First-principles data

Task: estimate the LAK result for rhombohedral ScInN2 in R-3m, #166.
Answer: calculated band gap 2.5 eV

Task: estimate the vdW-DF-cx result for an ultrathin sheet of WSSe (bilayer, one layer rotated by 180°, S at the hollow site) (remark: doubtful).
Answer: electron affinity 3.4 eV

Q: What does PET-OMat-S (machine-learned potential) give for NiAs-type MoN in P63/mmc?
A: The volume is 10 Å³/atom.
When MoN (P63mc) is measured, the volume is 10.01 Å³/atom (diffraction).

Q: What does LDA give for a sheet of InTe?
A: The formation energy is -0.2 eV/atom.

Task: estimate the rVV10 result for Si3Ge3Sn2 in Pm (1 + 1 superlattice) (remark: doubtful: it includes the strain energy of another functional's geometry).
Answer: formation energy 0.1 eV/atom

Q: What does PBEsol give for tetragonal Co4Mn2TiSb in P4/mmm, #123 ((1,1) superlattice)?
A: The density of states within about 0.4 eV of the Fermi level is 0.445 states/eV per atom, the spin polarisation near the Fermi level is 23.84 % and the largest spin moment on one atom is 3.407 μB.

Task: estimate the PBE result for tetragonal lead chloride (PbCl2) in P42/mnm, #136.
Answer: volume 35 Å³/atom
Experiment gives PbCl2 (Pnma) a volume of 25.91 Å³/atom (diffraction).

Task: estimate the LDA result for A15 Mo3Ge in Pm-3n, #223.
Answer: lattice constant a 4.884 Å, density 10.27 g/cm³, mean distance to the nearest neighbour 2.514 Å and mean distance from Ge to its 12 nearest neighbours 2.730 Å
When it is measured, a = 4.932 Å (β-W type) and the density is 9.7 g/cm³ (cubic).

Q: What does SCAN give for monoclinic PdCo2Pt in C2/m, #12?
A: The density of states within about 0.4 eV of the Fermi level is 0.938 states/eV per atom, the spin polarisation near the Fermi level is -67.78 % and the largest spin moment on one atom is 2.053 μB.

Task: estimate the SevenNet-l3i5 (machine-learned potential) result for rhombohedral Al2AsP in R3m, #160.
Answer: shear modulus (Hill average) 35.63 GPa, Young's modulus (Hill average) 92.68 GPa, elastic constant C11 137.1 GPa, elastic constant C12 56.75 GPa, elastic constant C13 43.53 GPa and elastic constant C33 136.1 GPa

Task: estimate the r²SCAN result for orthorhombic CdHgAs4 in P2221, #17 ((2,2) superlattice).
Answer: mean distance from Hg to its 4 nearest neighbours 2.745 Å

Q: What does PBEsol give for trigonal CoNiTe4 in P-3m1, #164 ((2,2) superlattice)?
A: The density of states within about 0.4 eV of the Fermi level is 0.577 states/eV per atom.